CdZnSnGeO₆ [R3, #146], +5.4% shear deformation between [0001] and [1-100]
functional: PBEsol
conduction-band effective mass: 0.19 m_e

AgCuSe [P4/nmm]
functional: PET-OMAD-S (machine-learned potential)
average volume per atom: 16.8 A^3/atom
experiment: AgCuSe (Pmmn): volume 17.57 Å³/atom (diffraction)